DFT results

At the PBE+D3(BJ) level, In3GaSe6 (R3) shows a volume per atom of 25 A^3/atom.
According to DFT (PBEsol), beta-quartz silicon(IV) oxide (biaxially strained by +0.75% in the (10$\bar{1}$0) plane) has a m$_{e}$* of 0.52 mₑ. In experiments on SiO2 (amorphous), the electron mass is 0.5 m_e (film, tunnelling effective mass, thermally grown thin oxide, Fowler-Nordheim tunnelling).
According to DFT (PBE), ScBi2FeO6 (R3) (-2% biaxial strain in the (0001) plane) (remark: doubtful) has a m$_{e}$* of 3.89 mₑ.
At the HSE03 level, CdHgZnSe3 (P3m1) (remark: doubtful: differences from other cells or methods may come from unequal k-meshes, smearings or other settings) shows a calculated minimum direct band gap of 0.738 eV.
At the DFT (PBEsol) level, GeHfO$_{8}$Zr$_{2}$ (P$\bar{4}$2m) (external pressure of 7.5 GPa) shows a volume per atom of 10 A^3/atom.
According to PET-OMAD-S+D3(BJ) (machine-learned potential), diniobium pentoxide (P2$_{1}$/m) (-2.4% strain applied along the [100] axis) has a volume per atom of 12 A^3/atom. Experimentally, unstrained Nb2O5 (C2/c) has a volume of 11.91 Å³/atom (diffraction).
According to MACE-MPA-0 (machine-learned potential), Fe2SnSi (P-6m2) has a G$_{VRH}$ of 56.53 GPa, an aggregate Young's modulus Y (VRH) of 148.0 GPa, a C$_{11}$ of 220.1 GPa, a C$_{12}$ of 126.8 GPa, a C$_{13}$ of 53.14 GPa and a C$_{33}$ of 260.0 GPa.
At the DFT (PBEsol) level, S$_{2}$Te$_{3}$Zn$_{5}$ (R3m) (uniaxial strain ∥ [1$\bar{1}$00]: -2.25%, transverse dimensions constant) shows a calculated E$_{g}$ of 0.2 eV.
According to DFT (PBEsol), AlN$_{2}$W (P$\bar{3}$m1) has a C$_{13}$ of 150.8 GPa, a C$_{33}$ of 776.5 GPa, a C$_{44}$ of 201.4 GPa, a Voigt-Reuss-Hill Poisson ratio ν$_{VRH}$ of 0.232, a longitudinal sound speed in the polycrystalline material of 7.527 km/s and a polycrystalline shear wave velocity of 4.447 km/s.
According to DFT-LDA, face-centered cubic gold has a volume per atom of 17 A^3/atom. Experimentally, it has a volume of 16.88 Å³/atom (293 K, diffraction).
At the DFT-LDA level, ε-FeSi (P213) (+2% biaxial strain in the (111) plane, other dimensions held) (remark: doubtful: the gap is so narrow that the bands may be crossed or inverted) shows a calculated E$_{g}$ of 0.1 eV. In experiments on unstrained FeSi (P213), the band gap is 0.04 eV (approximate, correlated semiconductor, low-temperature gap).
According to DFT (PBEsol), β-trisilicon tetranitride has a direction-averaged hole mass m$_{h}$ (harmonic mean) of 0.980 mₑ.
According to DFT (r2SCAN), Ge$_{4}$S$_{5}$Se$_{2}$Te (Cm) has an average DOS within approximately ±0.4 eV of the Fermi level of 0.227 states/eV per atom.
According to DFT-LDA, F$_{3}$O$_{4}$PSn$_{3}$ (R3) (biaxially strained by -1% in the (0001) plane) (remark: doubtful) has a m$_{e}$* of 1.21 mₑ.
According to MACE-MPA-0 (machine-learned potential), Ag$_{2}$Cu$_{3}$NiSn$_{2}$ (R3m) has an enthalpy of formation of 0.1 eV/atom.
According to DFT (r2SCAN), LaZn (Pm$\bar{3}$m) has an average DOS within approximately ±0.2 eV of the Fermi level of 0.999 states/eV per atom and a mean Fermi velocity ⟨v$_{F}$⟩ of 4.094 10⁵ m/s.